Computed values

Task: estimate the r²SCAN+U result for Cu2O(SO4) (C2/m) (remark: in its own antiferromagnetic order).
Answer: magnetization M 0.00 μ_B/atom
Experimentally, CuS0.5O2.5 (alloy, C2/m) has a saturation moment per atom of 0.0575 μB (along b, 1.5 K, neutron diffraction).

Q: What does revPBE give for Heusler Mn₂VAl (No. 225)?
A: The magnetization M is 0.50 μ_B/atom.
Experimentally, Mn2VAl (Fm-3m) has a saturation moment per atom of 0.5 μB (L2_1 Heusler).

Task: estimate the HSE06 result for full-Heusler Fe₂MnSi (remark: in its own antiferromagnetic order).
Answer: magnetization M 0.00 μ_B/atom
As measured, Fe2MnSi (Fm-3m) has a saturation moment per atom of 0.625 μB (isothermal magnetization at 100 K).

Q: What does PBE+D3 give for B2 YRh (No. 221)?
A: The magnetization M is 0.00 μ_B/atom.

Q: What does GGA-PBE give for MgCu2-type ScNi₂?
A: The magnetization M is 0.00 μ_B/atom.

Q: What does r²SCAN-L give for spinel Co₃S₄ (remark: in its own antiferromagnetic order)?
A: The magnetization M is 0.00 μ_B/atom.

Q: What does r²SCAN give for Sc5Sn3 (P63/mcm)?
A: The magnetization M is 0.00 μ_B/atom.

Q: What does RPBE give for full-Heusler Ni₂TiSn?
A: The magnetization M is 0.00 μ_B/atom.

Task: estimate the PBE+U result for NaVSi2O6 (C2/c) (remark: in its own antiferromagnetic order).
Answer: magnetization M 0.00 μ_B/atom

Task: estimate the rev-vdW-DF2 result for lacunar spinel GaNb₄S₈.
Answer: magnetization M 0.00 μ_B/atom

Task: estimate the HSE06 result for β-Nb₃Br₈ (remark: in its own antiferromagnetic order).
Answer: magnetization M 0.00 μ_B/atom

Q: What does HSEsol give for SrMn₂As₂ (No. 164) (remark: in its own antiferromagnetic order)?
A: The magnetization M is 0.00 μ_B/atom.

Task: estimate the PBE0 result for HoRh (No. 221) (remark: 4f moments left out).
Answer: magnetization M 0.00 μ_B/atom

Q: What does revPBE+D3 give for C14 ScFe₂?
A: The magnetization M is 0.84 μ_B/atom.
Experimentally, it has a net moment of 0.967 μB/atom (at 4.2 K, by magnetometry).

Q: What does AM05 give for USi3 (Pm-3m)?
A: The magnetization M is 0.00 μ_B/atom.

Q: What does optB88-vdW give for MnNi (P4/mmm) (remark: in its own antiferromagnetic order)?
A: The magnetization M is 0.00 μ_B/atom.

Task: estimate the rev-vdW-DF2 result for Tl₂Ba₂CaCu₂O₈ (No. 139).
Answer: magnetization M 0.00 μ_B/atom

Q: What does BLYP give for zircon-type YCrO₄?
A: The magnetization M is 0.17 μ_B/atom.

Task: estimate the LDA result for calcite-type VBO3 (R-3c).
Answer: magnetization M 0.40 μ_B/atom
In the lab, it shows a saturation moment per atom of 0.362 μB (single crystal, static magnetisation).

Task: estimate the LAK result for beta-Ti3Au (Pm-3n).
Answer: magnetization M 0.00 μ_B/atom

Q: What does revPBE give for GdIn₃ (No. 221) (remark: in its own antiferromagnetic order)?
A: The magnetization M is 0.00 μ_B/atom.

Q: What does HSE06 give for Heusler Ni₂HfGa?
A: The magnetization M is 0.10 μ_B/atom.

Q: What does LAK give for spinel ZnCr₂Se₄?
A: The magnetization M is 0.86 μ_B/atom.
When it is measured, the saturation moment per atom is 0.8571 μB (spinel, 2 K, magnetisation).

Q: What does r²SCAN+rVV10 give for LaNi₁₂B₆ (No. 36)?
A: The magnetization M is 0.00 μ_B/atom.

Q: What does PBE0 give for MnGa₄ (No. 229)?
A: The magnetization M is 0.02 μ_B/atom.

Q: What does revPBE give for BaMn₂P₂ (No. 139) (remark: in its own antiferromagnetic order)?
A: The magnetization M is 0.00 μ_B/atom.

Task: estimate the HSE06+D3 result for Cr₅B₃ (No. 140).
Answer: magnetization M 0.37 μ_B/atom

Q: What does BEEF-vdW give for full-Heusler Co₂TiSi?
A: The magnetization M is 0.50 μ_B/atom.
When it is measured, the saturation moment per atom is 0.49 μB (L2_1).

Task: estimate the vdW-DF-cx result for Fe₂As (No. 129) (remark: in its own antiferromagnetic order).
Answer: magnetization M 0.00 μ_B/atom

Q: What does r²SCAN give for θ-Fe₄Al₁₃ (No. 12) (remark: in its own antiferromagnetic order)?
A: The magnetization M is 0.00 μ_B/atom.

Task: estimate the SCAN result for CuHg(SeO₃)₂ (No. 14).
Answer: magnetization M 0.10 μ_B/atom

Q: What does vdW-DF3-opt2 give for pyrite-type MnTe₂ (remark: in its own antiferromagnetic order)?
A: The magnetization M is 0.00 μ_B/atom.